Computed values

TaNbSeSTe2 (space group P3m1, No. 156) by rev-vdW-DF2 => electronic density of states near the Fermi level (within about 0.4 eV) 0.766 states/eV per atom
W2Mo5 (space group C2/m, No. 12) by GGA-PBEsol => computed band gap Eg 0.0 eV
hafnium titanate (space group I41/amd, No. 141) by MACE-MPA-0 (machine-learned potential) => heat of formation -3.3 eV per atom; vs observed: HfTiO4 (orthorhombic alpha-PbO2 type, disordered, Pbcn): formation enthalpy = -2034 kJ/mol, or -3.513 eV/atom (powder, 298 K, oxide-melt solution calorimetry with tabulated oxide enthalpies)
lanthanum dodecaboride (space group Fm-3m, No. 225), (001)-oriented surface, thickness t = 11.4 Å by PBE+rVV10L => electron work function 4.9 eV
ZnAg3 (space group P63/mmc, No. 194) by GGA-PBEsol (remark: doubtful: the cell and its end members may not have kept one structure) => enthalpy of mixing ΔH_mix with respect to pure P63/mmc zinc and P63/mmc silver -38.93 meV/atom
HfCuGe (space group I4/mmm), (001) surface, 20.0 Å film by revPBE => electronic density of states near the Fermi level (within about 0.2 eV) 0.363 states/eV per atom
W2MoS3Se3, P_{Se} (site 3 of 3) in a sheet, 16.7% P doping by GGA-PBEsol => thickness between the outermost atoms 3.466 Å, average bond length at the dopant site (3 nearest neighbors) 2.414 Å, relative change in area per atom 0.172 %
TaNbP2 (space group Pmm2, No. 25), Hf_{Ta} (site 3 of 4), 25% Hf doping by optB86b-vdW => electronic density of states near the Fermi level (within about 0.4 eV) 0.335 states/eV per atom